How well do first-principles methods describe YbAu2 (I4/mmm)?

Lattice constant c
- calculated, DFT-r2SCAN: 9.062 Å
- experiment: 8.891 Å (diffraction)
- experiment: 8.889 Å (CaC2 type)

Volume
- calculated, r²SCAN+rVV10: 20.35 Å³/atom
- calculated, DFT-PBE: 21.46 Å³/atom
- calculated, DFT-PBEsol: 20.08 Å³/atom
- calculated, PET-OMat-S (machine-learned potential): 20.34 Å³/atom
- calculated, DFT-r2SCAN: 20.82 Å³/atom
- experiment: 19.53 Å³/atom (diffraction)
- experiment: 19.54 Å³/atom (diffraction)

Lattice constant a
- calculated, DFT-r2SCAN: 3.713 Å
- experiment: 3.63 Å (diffraction)
- experiment: 3.627 Å (CaC2 type)